{"formula": "19H-SiC", "sg": "P3m1", "case": "+2.25% biaxial strain in the (11-20) plane", "xc": "r²SCAN", "direction-averaged hole mass m_h (harmonic mean) [m0]": 0.668, "avg. in-plane stress (+ = tension) [GPa]": 12.16, "lab value": "unstrained SiC (α, hexagonal, P63mc): hole mass 1 m_e"}
{"formula": "Y₃Sc₃InN₇", "sg": "R3m", "case": "-0.75% equibiaxial strain in (0001)", "xc": "PET-OMat-S (machine-learned potential)", "atomic volume [Å^3/atom]": 12.9}
{"formula": "NbW₃Se₈", "sg": "Pmm2", "case": "-3% equibiaxial strain in (010)", "xc": "PBE+D3(BJ)", "atomic volume [Å^3/atom]": 19.1}
{"formula": "Bi₄O₄TeSe", "sg": "Cmmm", "case": "-1% strain applied along the [010] axis", "xc": "r²SCAN", "unit-cell parameter a [angstrom]": 5.593, "cell length b [angstrom]": 12.43, "c-axis lattice parameter [angstrom]": 5.594, "mass per unit volume [g/cc]": 9.448, "avg. NN distance r_NN [angstrom]": 2.538, "shortest Te nearest-neighbour distance [angstrom]": 3.364}
{"formula": "wurtzite ZnTe", "sg": "P63mc", "case": "+3% biaxial strain in the (0001) plane, other dimensions held", "xc": "r²SCAN", "computed bandgap [eV]": 1.60, "lab value": "ZnTe (P63mc): band gap 2.3 eV (nanostructure, micro-photoluminescence of single nanowires at room temperature)"}
{"formula": "CoAgCu", "sg": "Imm2", "case": "at 3 GPa", "xc": "PET-OMat-S (machine-learned potential)", "atomic volume [Å^3/atom]": 13.3}
{"formula": "GaAlAsSb", "sg": "P3m1", "case": "-1.6% biaxial strain in the (0001) plane", "xc": "GGA-PBE", "lattice strain perpendicular to the (0001) planes [%]": 0.657}
{"formula": "Lu2CdS4", "sg": "Fd-3m", "xc": "HSE06@PBE", "computed bandgap [eV]": 2.17, "lab value": "band gap 2.5 eV (powder, 300 K, optical)"}